Simulation summary

crystal  symmetry  case  functional  remark  result  experiment
WMo2ReS8  Imm2  +0.8% (010) biaxial strain  GFN1-xTB (tight binding)  doubtful: it relaxed to a cell whose proportions differ from the given one's by over 8%  mean atomic volume 17.7 Å^3/atom  -
PbZrO3  I4/m  -  PBE  -  mean atomic volume 18.0 Å^3/atom  PbZrO3 (Pbam): volume 14.27 Å³/atom (100 K, diffraction)
Ta2O5  I4/mmm  -  PBE  -  calculated band gap Eg 1.71 eV  Ta2O5 (phase not stated): band gap 4.0 eV
ScB2N3  P6_3/mmc  -  optB88-vdW  -  DOS within ~0.4 eV of EF 0.223 states/eV per atom  -
Ga4AlP5  Imm2  -3.6% biaxial strain in the (001) plane  GFN1-xTB (tight binding)  -  energy difference ΔE with respect to the unstrained lattice 21.00 meV/atom; mean in-plane stress (negative in compression) -4.391 GPa  -
MgCd3Mn4O8  P3m1  -  PBEsol  not the ground state; doubtful  DOS within ~0.4 eV of EF 0.174 states/eV per atom; near-EF spin polarization 69.12 %  -
KMgNiO6I  P312  +3.6% biaxial strain in (0001), no Poisson relaxation  HSEsol  -  calculated band gap Eg 3.77 eV  -
Ga2S2Te  I4/mmm  -  PBE+D3(BJ)  -  heat of formation -0.19 eV atom⁻¹  -
MgBi2O5  Cmcm  -  PBEsol  -  longest O bond length in the first coordination shell 2.465 Å  -
Ti2IrPdSi4  Pm  -1.5% biaxial strain in the (001) plane  MACE-MPA-0 (machine-learned potential)  -  energy difference ΔE with respect to the unstrained lattice 3.349 meV/atom; mean in-plane stress (negative in compression) -2.520 GPa  -
Fe3NiB4  Pm  +0.8% (010) biaxial strain  PET-OMat-S (machine-learned potential)  -  mean atomic volume 8.0 Å^3/atom  -
Co5Pt2Cu  P3m1  -  EAM (force field)  -  wavenumber of the lowest-lying optical phonon at the Brillouin zone centre (negative if imaginary) 35.15 1/cm  -
LiNbO3-type ZnSnO3  R3c  -1% uniaxial strain along [11-20]  rigid-ion Morse (force field)  -  energy difference ΔE with respect to the unstrained lattice 0.873 meV/atom; σ (uniaxial, tension positive) -2.514 GPa  -
Mo3NbN4  Pm-3m  -  SevenNet-l3i5 (machine-learned potential)  -  wavenumber of the lowest-lying optical phonon at the Brillouin zone centre (negative if imaginary) -277.6 1/cm  -
NiFe  C2/c  -  PBEsol  -  calculated band gap Eg 0.00 eV  -
ThS  Fm-3m  -  MACE-MPA-0 (machine-learned potential)  -  mean atomic volume 23.4 Å^3/atom  volume 22.93 Å³/atom (diffraction)
BaSrHfZrO6  Pmmm  ε_[001] = +0.5%, uniaxial  PBEsol  -  energy difference ΔE with respect to the unstrained lattice 0.244 meV/atom; σ (uniaxial, tension positive) 1.161 GPa  -
Ga5AlAs6  Cm  -1% (001) biaxial strain  r²SCAN  -  cell parameter a 14.73 Å; lattice constant b 3.958 Å; c lattice constant 9.614 Å; calculated density 5.081 g cm⁻³; average nearest-neighbor distance 2.439 Å; shortest center-to-vertex distance in the Ga coordination polyhedron 2.436 Å  -
Ag3Cu3SnP  Pmm2  -  PBEsol  -  heat of formation 0.10 eV atom⁻¹  -
vacancy-ordered double perovskite Rb2ZrCl6  -  -  r²SCAN  -  mean atomic volume 29.5 Å^3/atom  volume 29.29 Å³/atom (diffraction)
ordered ReS0.5Se1.5  P3m1  -  PBE+D3(BJ)  -  heat of formation -0.18 eV atom⁻¹  -
CuGeO2  P4/nmm  under an applied pressure of 2.5 GPa  r²SCAN  -  DOS within ~0.2 eV of EF 0.276 states/eV per atom  -
CdMn2Te3  P-3m1  -  PBE  -  mean atomic volume 25.6 Å^3/atom  -
C15 CaPd2  -  -  LDA  -  heat of formation -0.73 eV atom⁻¹  -
Li2HfO3  C2/m  -  GW (G₀W₀@PBEsol)  -  calculated min. direct gap 6.724 eV  -
high quartz (SiO2)  -  -  rigid-ion Morse (force field)  -  mean atomic volume 13.8 Å^3/atom  volume 13.23 Å³/atom (diffraction)
Cd6S2SeTe3  Cm  +1% biaxial strain in the (001) plane  LDA  -  mean atomic volume 29.1 Å^3/atom  -
LiAgB2Si2  P-3m1  -  PBE  -  heat of formation 0.15 eV atom⁻¹  -
KLiH2Te2  Pm  ε_[001] = -1.6%, uniaxial  optB88-vdW  -  effective mass of electrons 0.52 mₑ  -
rock-salt AgCl  Fm-3m  +2.4% biaxial strain in the (111) plane  r²SCAN  -  mean atomic volume 21.4 Å^3/atom  unstrained AgCl (Fm-3m): volume 21.33 Å³/atom (diffraction)
In2SeS  P-3m1  -  LDA  without LO-TO splitting  highest optical phonon frequency at Γ 283 1/cm  -
HfTiS6  -  sheet, -1% biaxial strain in its plane  HSE06  doubtful  CBM depth below vacuum 4.86 eV  -